Computed values

Crystal, Space group, Case, experimental value, Method, Remark, Atomic volume [Å^3/atom]
RuCo2NiAl2, P3m1, -, -, CHGNet 0.3.0 (machine-learned potential), -, 12.1
Cr4Ga, I4/m, -, -, DFT (PBEsol), -, 11.6
LuPo, Fm-3m, -, volume = 29.20 Å³/atom (diffraction), r2SCAN+SOC, -, 30.1
MgCo2AsP, Fmm2, Fmm2 order, -, PET-OMat-S (machine-learned potential), -, 14.1
RuCoSi, P4/nmm, -1.5% biaxial strain in the (001) plane, -, SevenNet-l3i5 (machine-learned potential), -, 12.3
YRu3AlSn, P63/mmc, +2.4% biaxial strain in the (0001) plane, -, MACE-MPA-0 (machine-learned potential), -, 18.6
SnGe3, R3m, at 1.5 GPa, -, GFN1-xTB (tight binding), -, 25.7
Co2Ni2Cu3, Imm2, at 8 GPa, -, PET-OMat-S (machine-learned potential), -, 10.8
Pb2Se3, C2/c, -, -, DFT (PBEsol), -, 26.9
C6H14N4O4Te2, P-1, -, -, r2SCAN+D3(BJ), -, 11.7
BaSrMg2In6, C222, -1.5% biaxial strain in the (001) plane, -, HSE06 hybrid DFT, -, 28.3
Hg2BeTe3, I4/mmm, -, -, HSEsol, -, 24.6
Ac2SeTeBr2, P-3m1, -, -, DFT (PBEsol), -, 30.3
HfTiAl, P63/mmc, -, -, DFT (PBEsol), -, 17.8
NaLiTiF6, P312, -, -, r2SCAN meta-GGA, -, 11.3
ErAuAg4, F-43m, -, -, HSE06 hybrid DFT, not the ground state, 19.8
Al5B2P2As5, R3m, +2% biaxial strain in the (0001) plane, -, MACE-MPA-0 (machine-learned potential), -, 20.5
NbB3, R-3m, -, -, r2SCAN meta-GGA, -, 9.0
Pb3WO6, Fm-3m, at 3 GPa, -, PET-OMAD-S (machine-learned potential), -, 15.3
Sb2STe2, P2/m, -, -, rev-vdW-DF2, -, 30.0
Mn2FeAs, F-43m, +2% biaxial strain in the (110) plane, -, DFT (PBEsol), doubtful, 11.4
Ru6PtPd, Fm-3m, -, -, PET-OMat-S (machine-learned potential), -, 14.1
CrFePt6, P4/mmm, -0.8% biaxial strain in the (110) plane, -, DFT (PBEsol), -, 14.3
Ag8In, I4/mmm, -, -, SOGGA11, -, 19.1